| Compound | Space group | System | expt. | Method | Remark | Result |
|---|---|---|---|---|---|---|
| Al3Zr12Mg | P4/mmm, No. 123 | Al-site Ge (GeAl) (site 1 of 2), 1 out of 6 | - | DFT (r2SCAN) | - | substitutional energy -0.25 eV |
| PbZrF6 | - | (110) film, about 9 Å thick, with Br for the outermost F | - | WC | - | IP 7.13 eV |
| (001)-oriented WTi3 surface | Cmcm, No. 63 | slab thickness = 6.6 Å | - | r2SCAN+SOC | - | electronic density of states near the Fermi level (within about 0.2 eV) 1.506 states/eV per atom |
| Pt8Fe | I4/mmm, No. 139 | - | - | DFT (PBEsol) | - | electronic density of states near the Fermi level (within about 0.2 eV) 0.962 states/eV per atom; spin polarisation near the Fermi level -3.44 %; G_Hill 96.31 GPa; E_Hill 258.9 GPa; elastic stiffness c11 419.8 GPa; elastic stiffness c12 179.3 GPa |
| (100)-oriented Pt5Rh2Mo2 surface | C2/m, No. 12 | slab thickness = 8.2 Å | - | DFT-LDA | - | E_vac − EF 5.12 eV |
| ordered In0.6Al0.4N | Imm2, No. 44 | neutral vacant Al site (VAl), relative to the pure elements, supercell of 30 atoms | - | hybrid DFT (HSE06) | doubtful: it includes the strain energy of another functional's geometry | formation enthalpy 9.25 eV |
| ilmenite zinc metastannate | - | Sn-site Sc (ScSn), Sc doping level: 12.5% | - | DFT (r2SCAN) | - | total spin moment per cell 1 Bohr magnetons; maximum local spin moment 0.107 Bohr magnetons |
| (10-10)-oriented PtZrSi surface | P-62m, No. 189 | slab thickness = 20.8 Å | - | N12 | - | E_vac − EF 4.21 eV |
| ordered Ga0.5Al0.5P | P3m1, No. 156 | neutral vacant Al site (VAl) (site 3 of 4), 48 atoms per supercell | - | DFT (r2SCAN) | - | total spin moment per cell 2.999 Bohr magnetons; maximum local spin moment 0.415 Bohr magnetons |
| CaCdCu4O6 | Pmm2 | - | - | DFT (PBEsol) | - | formation enthalpy -1.09 eV per atom |
| Pt5Al | P4/mmm | - | - | MEAM (force field) | without LO-TO splitting | maximum zone-center phonon frequency (no LO-TO splitting) 394 cm⁻¹ |
| (100)-oriented AuSrP surface | Immm, No. 71 | slab thickness = 8.6 Å | - | SOGGA | - | IP 3.52 eV |
| WMnAl2O8 | Cmmm, No. 65 | Al-site Mg (MgAl), 1 out of 4 | - | DFT (r2SCAN) | - | substitutional energy 2.93 eV |
| (110)-oriented GaIn2Mg surface | I-4m2, No. 119 | slab thickness = 8.8 Å | - | DFT (PBEsol) | - | electronic density of states near the Fermi level (within about 0.2 eV) 0.496 states/eV per atom |
| zirconium(IV) sulfide | P63mc, No. 186 | S-site Se (SeS) (site 1 of 2), 1 out of 16 | undoped ZrS2 (P-3m1): band gap = 1.82 eV | HSE06+D3(BJ) | - | calculated largest gap near EF 1.386 eV; calculated E_gap (HOMO-LUMO) 1.386 eV |
| (110)-oriented CuWTi2 surface | P4/mmm, No. 123 | slab thickness = 4.5 Å | - | PET-OMAD-S (machine-learned potential) | - | surface energy per unit area 2.15 J/m^2 |
| BiCoZr3 | P21/m, No. 11 | - | - | AM05 | doubtful: it includes the strain energy of another functional's geometry | formation enthalpy -0.36 eV per atom |
| NaCl-type cerium mononitride | - | - | volume = 15.73 Å³/atom (diffraction) | DFT (PBEsol) | - | volume 15.5 Å^3/atom |
| Ca4Ag2ZnGa | R-3m | (11-20) surface, 7.7 Å film | - | GAM | - | E_vac − EF 3.08 eV |
| ordered LaNiSb0.5P0.5 | P-6m2, No. 187 | Ni-site Pt (PtNi) (next to 3 Sb), 1 out of 8 | - | DFT (PBEsol) | - | substitutional energy -0.47 eV |
| (110)-oriented AuRhZr surface | I4mm, No. 107 | slab thickness = 12.1 Å | - | r2SCAN+SOC | - | E_vac − EF 4.26 eV |
| (001)-oriented InPd2 surface | Pnma, No. 62 | slab thickness = 16.5 Å | - | DFT (PBEsol) | - | surface energy per unit area 1.43 J/m^2 |
| Co3Ni2Ag3 | Cmmm | - | - | N12 | - | volume 12.9 Å^3/atom |
| V2Pd3S8 | P-3m1, No. 164 | ultrathin sheet, 2 ML | - | HSE06+D3 | - | IP 7.44 eV |
| Cu2RhMg3 | - | (110) surface slab, thickness: approx. 9 Å | - | DFT (r2SCAN) | doubtful | electronic density of states near the Fermi level (within about 0.2 eV) 0.614 states/eV per atom |
| 1T-zirconium ditelluride | P-3m1, No. 164 | Zr-site Ru (RuZr), 1 out of 9 | - | DFT-LDA | - | electronic density of states near the Fermi level (within about 0.4 eV) 0.393 states/eV per atom |
| TiHf5N6 | R32, No. 155 | neutral B in an interstitial position (B_{i}), 48 atoms per supercell | - | DFT (r2SCAN) | - | electronic density of states near the Fermi level (within about 0.4 eV) 0.271 states/eV per atom |
| MoTaB | Cmcm, No. 63 | - | - | rev-vdW-DF2 | - | calculated VBM–CBM gap 0.00 eV |
| (001)-oriented Fe2Y5 surface | C2/c, No. 15 | slab thickness = 10.3 Å | - | vdW-DF2 | doubtful: it includes the strain energy of another functional's geometry | surface energy per unit area 1.09 J/m^2 |
| Ti4InSbN2 | P-6m2 | - | - | SCAN+rVV10 | doubtful: it includes the strain energy of another functional's geometry | formation enthalpy -1.23 eV per atom |
| (11-20)-oriented GaAgSc surface | P63/mmc, No. 194 | slab thickness = 6.7 Å | - | DFT (PBEsol) | - | surface energy per unit area 1.54 J/m^2 |
| Ti6V2FePt3N3 | C2/m | - | - | DFT (r2SCAN) | doubtful: the average over energy may be far from the value at the Fermi level itself, and can even change the other way | electronic density of states near the Fermi level (within about 0.4 eV) 0.591 states/eV per atom |